{"compound": "SnPb4S4Te", "space_group": "R3m, No. 160", "method": "HSE", "calculated band gap Eg [eV]": 0.57}
{"compound": "InSbTe2", "space_group": "Fd-3m, No. 227", "method": "LMBJ", "calculated band gap Eg [eV]": 0.00}
{"compound": "Ni2PtCo2Fe3", "space_group": "Fmmm, No. 69", "method": "GGA-PBEsol", "calculated band gap Eg [eV]": 0.00}
{"compound": "AlNiAg2Sc4", "space_group": "R-3m, No. 166", "method": "AM05", "calculated band gap Eg [eV]": 0.00}
{"compound": "Pt5Y", "space_group": "Cm, No. 8", "method": "rVV10", "calculated band gap Eg [eV]": 0.00}
{"compound": "BiSc2Y2Se3", "space_group": "Cmmm, No. 65", "method": "WC", "calculated band gap Eg [eV]": 0.00}
{"compound": "ordered Cs2Rb2Zn0.5Hg0.5Bi2", "space_group": "C2/m, No. 12", "system": "P = 0.5 GPa", "method": "DD-RSH-CAM", "calculated band gap Eg [eV]": 1.43}
{"compound": "CuAlSTe", "space_group": "C2", "method": "B1WC", "calculated band gap Eg [eV]": 1.76}
{"compound": "B1 InAs", "system": "P = 1 GPa", "measured": "InAs (zinc blende, F-43m) at ambient pressure: band gap 0.36 eV", "method": "vdW-DF3-opt2", "calculated band gap Eg [eV]": 0.00}
{"compound": "C3Br5AuClN", "space_group": "P21/m, No. 11", "method": "DSH", "remark": "doubtful: the cell's symmetry or starting geometry may have kept it from a lower structure", "calculated band gap Eg [eV]": 5.34}
{"compound": "ZrCo5NiGe6", "space_group": "Cmm2", "system": "+2% biaxial strain in the (010) plane, other dimensions held", "method": "GGA-PBEsol", "calculated band gap Eg [eV]": 0.00}
{"compound": "InGa2PAs2", "space_group": "P3m1, No. 156", "system": "-1.5% (0001) biaxial strain", "method": "N12-SX", "calculated band gap Eg [eV]": 1.17}
{"compound": "C18H10Cl2O2S2", "space_group": "P-1", "system": "-0.75% uniaxial strain along [100]", "measured": "unstrained C18H10Cl2O2S2 (P-1): optical gap 2.08 eV (295 K, optical spectroscopy)", "method": "r²SCAN", "calculated band gap Eg [eV]": 1.44}
{"compound": "ScNiO3", "space_group": "R-3c", "method": "r²SCAN", "calculated band gap Eg [eV]": 0.00}
{"compound": "PtPdHf10", "space_group": "C2/m, No. 12", "method": "r²SCAN", "calculated band gap Eg [eV]": 0.00}
{"compound": "Sc2Sr2BaO6", "space_group": "I4/mmm, No. 139", "method": "evGW0@r2SCAN", "calculated band gap Eg [eV]": 3.39}